Computed values

Within r2SCAN, Ba3Nb2VO9 (P-3m1) is found to have a bulk modulus B0 of 151 GPa.

Sr3Lu(BO3)3 (R-3) (site: Lu2) was studied in a calculation of Ce³⁺'s light (r²SCAN+U ΔSCF and a learned potential's force constants), where its width of each of the two Ce³⁺ emission bands at room temperature equals 261 meV.

CuGaInO4 (P2_1/m) was studied in HSE06, where its calculated Eg (direct) equals 2.43 eV and its calculated band gap in the presence of spin-orbit coupling equals 2.42 eV.

PtSSi (P2_13) was studied in PBEsol, where its Wulff-shape surface energy Σγ_hkl A_hkl/ΣA_hkl equals 1.46 J/m^2, its equilibrium morphology flatness equals 1, its elongation of the equilibrium morphology equals 1 and its formation energy of a 5 nm nanoparticle equals -0.598 eV/atom.

Within the study of a molecule's splitting in DFT (r²SCAN, on a path from the gas that only a learned potential relaxed), the MgRh4Sc3Te4 (110) surface (P-43m) (remark: on the MgScRh2Te2 side of (110)) is found to have a r2SCAN activation energy for H2 dissociation from the gas phase of 0 eV.

Within r2SCAN, NiIr11PtCdSn12Bi2 (R3m) is found to have a magnetic moment per atom of 0.0 μ_B/atom.

Within r²SCAN+rVV10, the BaIr2P2 (001) surface (I4/mmm) is found to have a workfunction of 1.9 eV.

the Al4Hg (001) surface (P2_1/m) (alternative termination) was studied in r2SCAN, where its specific surface energy equals 0.3 J/m^2.